C18H4F10N2O (P1): theory against experiment

Volume
- calculated, r2SCAN+rVV10: 11 Å³/atom
- lab: 12.02 Å³/atom (293 K, diffraction)